[r2SCAN meta-GGA] Sr5NiV4O14 (P1): total magnetic moment per atom = 0.2 Bohr magnetons per atom
[MACE-MPA-0 (machine-learned potential)] Y2NiO4 (I4/mmm): Hill-averaged shear modulus G_H = 54.45 GPa, VRH-averaged elastic modulus E = 144.2 GPa, c11 = 242.7 GPa, c12 = 144.4 GPa, c13 = 57.42 GPa, c33 = 241.1 GPa
[HSE06 hybrid DFT] Sc2InN3 (P-3m1): theoretical bandgap energy = 2.1 eV
[PET-MAD-S 1.6 (machine-learned potential)] Al8P3As5 (Cm), Cm ordering, 46% unlike pairs: elastic Debye temperature θ_D = 427.4 K
[revPBE] rock-salt TaC (Fm-3m): E_f = -0.7 eV/atom [experiment: formation enthalpy = -144.1 kJ/mol (compiled thermochemical value)]
[PET-OMat-S (machine-learned potential)] WMoN2 (Pmm2), biaxially strained by +1.5% in the (010) plane: atomic volume = 10 Å³/atom
[PET-OMat-S (machine-learned potential)] CrPd3Co2O6 (C2/m), biaxially strained by +0.75% in the (001) plane: E(ε) − E(0) = 1.179 meV atom⁻¹, half-trace of the in-plane stress tensor (compression negative) = 2.238 GPa
[SevenNet-0 (machine-learned potential)] Zr3CN2 (P-3m1), biaxially strained by -1% in the (0001) plane: E(ε) − E(0) = 3.051 meV atom⁻¹, half-trace of the in-plane stress tensor (compression negative) = -3.922 GPa
[DFT (PBE)] WC-type MoP, -2% uniaxial deformation along [11-20]: lowest optical-branch frequency at the BZ center (negative for an imaginary mode) = 393.7 cm^-1
[DFT (PBE)] In3AlO6 (R3), -0.8% uniaxial deformation along [0001]: lattice constant a = 5.394 Å, c = 14.13 Å, mass per unit volume = 6.538 g/cm³, average nearest-neighbor distance = 2.016 Å, shortest Al nearest-neighbour distance = 1.937 Å, longest Al–neighbour distance in the first coordination sphere = 2.004 Å
[optB86b-vdW] SiTa (P63/mmc): atomic volume = 16 Å³/atom
[DFT (PBEsol)] CSi2N4 (P2_1/m), +1% uniaxial deformation along [010]: E(ε) − E(0) = 1.318 meV atom⁻¹, σ_uniaxial (tensile > 0) = 4.669 GPa